ordered Hf0.5Zr0.5W2 (F-43m, cubic) / DFT (r2SCAN) / volume 18 Å³/atom
Bi2 Ge1 Te4 (R-3m, rhombohedral) / r2SCAN+rVV10 / volume 32 Å³/atom; vs measured: volume = 29.61 Å³/atom (diffraction)